Simulation summary

At the GGA-PBE level, LaNi6Sn6 (P6/mmm) shows a length of lattice vector a of 5.496 Å and a c-axis lattice parameter of 8.732 Å.
According to LDA, HfZrNb2O8 (P-4m2) (biaxial ε∥ = +1.5%, (001) plane) has a calculated energy gap of 0.00 eV.
According to GGA-PBEsol, a sheet of CoNiBr4 (remark: doubtful) has a net magnetic moment μ of 0.81 μ_B/atom.
At the GGA-PBEsol level, HfZrTi2Se8 (C222) (biaxial ε∥ = -2.25%, (010) plane) shows a calculated energy gap of 0.00 eV.
According to LAK, a sheet of GaS (+3% biaxial strain in its plane) has an ionization potential (IP) of 6.46 eV.
According to PBE+D3(BJ), NbMo3S4Se4 (Pm) has a crystal density of 6.067 g cm⁻³, an average nearest-neighbour interatomic distance of 2.449 Å, a length of lattice vector a of 5.631 Å, a cell parameter along the b axis of 3.255 Å, a c-axis lattice parameter of 12.32 Å and an angle between the a and c axes of the conventional cell of 91.06 °.
According to LDA, Ga3AsSb2 (I-4m2) (+3% biaxial strain in the (001) plane, other dimensions held) has an average in-plane stress (tensile positive) of 3.566 GPa.
According to LDA (VWN), LaH3 (Fm-3m) (remark: doubtful) has a density of states within about 0.2 eV of the Fermi energy of 0.037 states/eV per atom.
According to MACE-MPA-0+D3(BJ) (machine-learned potential), InPO4 (I41/amd) has a volume per atom of 11.2 Å³ per atom. Experiment gives InPO4 (Cmcm) a volume of 11.75 Å³/atom (diffraction).
According to SevenNet-0 (machine-learned potential), TaNbCN (R3m) has a volume per atom of 11.2 Å³ per atom.
At the PET-MAD-S 1.6 (machine-learned potential) level, AlBNP (Cm) shows a heat of formation of -0.44 eV atom⁻¹.
At the GW (G0W0 from PBE) level, KLiBi2O6 (R32) shows a calculated minimum vertical band gap of 0.771 eV.
According to PET-MAD-S 1.6 (machine-learned potential), Na2In2S3 (C2/m) has an arithmetic mean of the Voigt and Reuss shear moduli of 16.49 GPa and an E_VRH of 42.35 GPa.
According to PBE+D3(BJ), WSeTe (P-6m2) (biaxial ε∥ = +1.5%, (0001) plane) has an average electron effective mass of 0.44 m₀.
According to GGA-PBEsol, CdZn3S3Se (R3m) (-1.5% uniaxial strain parallel to [0001]) has a frequency of the lowest Γ-point optical mode (negative values denote imaginary frequencies) of 59.55 1/cm, a mean electronic dielectric constant ε∞ of 6.506 and a zero-frequency electronic refractive index (directional average) of 2.551.
According to LDA, CoNi3Si8 (Cmmm) (biaxial ε∥ = +1%, (001) plane) has a calculated energy gap of 0.00 eV.